First-principles data

Task: estimate the PBEsol result for monoclinic In3Al2GaSb6 [C2/m] (remark: without LO-TO splitting).
Answer: maximum zone-center phonon frequency (no LO-TO splitting) 222 cm^-1

Task: estimate the PET-OMAD-S (machine-learned potential) result for orthorhombic Au3NbSe2Te2 [Cmm2] (remark: without LO-TO splitting).
Answer: maximum zone-center phonon frequency (no LO-TO splitting) 271 cm^-1

Q: What does PET-MAD-S 1.6 (machine-learned potential) give for SiC [Imm2] (at 8 GPa) (remark: without LO-TO splitting)?
A: The maximum zone-center phonon frequency (no LO-TO splitting) is 939 cm^-1.
In experiments on SiC (3-layer polytype, F-43m) at ambient pressure, the highest zone-centre phonon is 795 cm⁻¹ (Raman).

Task: estimate the r²SCAN result for tetragonal YNiZnSi2 [I-4m2].
Answer: minimum optical phonon frequency ω_min at the Γ point (imaginary modes negative) 117.3 cm^-1

Q: What does AM05 give for tetragonal Mg6NiPtPd4 [I4/mmm] (uniaxial strain ε = -1.6% along [001])?
A: The D(E) averaged from about 0.4 eV below to about 0.4 eV above EF is 0.330 states/eV per atom.

Q: What does HSE06 give for brookite (TiO2)?
A: The volume per atom is 10.6 Å³/atom.
Measurements on it find a volume of 10.72 Å³/atom (diffraction).

Task: estimate the r²SCANh result for trigonal BaAg2Te2 [P-3m1].
Answer: calculated minimum vertical band gap 1.927 eV

Task: estimate the AM05 result for cubic LiHfIrSn [F-43m].
Answer: minimum optical phonon frequency ω_min at the Γ point (imaginary modes negative) 150.9 cm^-1, one-third of the trace of the high-frequency dielectric tensor 15.77, n_avg (long-wavelength limit, mean over directions) 3.971 and extraordinary minus ordinary refractive index 0.000